At the r2SCAN+rVV10 level, Rb3Tl2Br9 in P-3m1 shows a mean atomic volume of 34.0 Å³ per atom.
At the r2SCAN level, CeCo2GeN in No. 63 shows a mean atomic volume of 13.8 Å³ per atom.
At the r2SCAN+rVV10 level, At5Ba5Bi in No. 12 shows a mean atomic volume of 48.3 Å³ per atom.
According to r2SCAN, Fe2Si5Ti4 in No. 72 has a mean atomic volume of 13.7 Å³ per atom.
According to r2SCAN+rVV10, AuCl2Cs in No. 194 has a mean atomic volume of 47.2 Å³ per atom.
According to r2SCAN, La2PdPt3Sb4 in P-4m2 has a mean atomic volume of 23.0 Å³ per atom.
Experiment gives C3H6N10O2 (Pc) a volume of 10.40 Å³/atom (153 K, diffraction). At the r2SCAN+rVV10 level, C3H6N10O2 in No. 7 shows a mean atomic volume of 9.8 Å³ per atom.
According to r2SCAN+rVV10, Li3Pa2PuTe6 in No. 12 has a mean atomic volume of 28.8 Å³ per atom.
According to r2SCAN, Al3FeRh2 in No. 123 has a mean atomic volume of 13.0 Å³ per atom.
At the r2SCAN level, AgPd2Rh3Se8 in No. 160 shows a mean atomic volume of 20.8 Å³ per atom.
At the r2SCAN+rVV10 level, CsRb3K4Br8 in R-3m shows a mean atomic volume of 38.3 Å³ per atom.
At the r2SCAN level, GaMgMnRu in No. 216 shows a mean atomic volume of 14.4 Å³ per atom.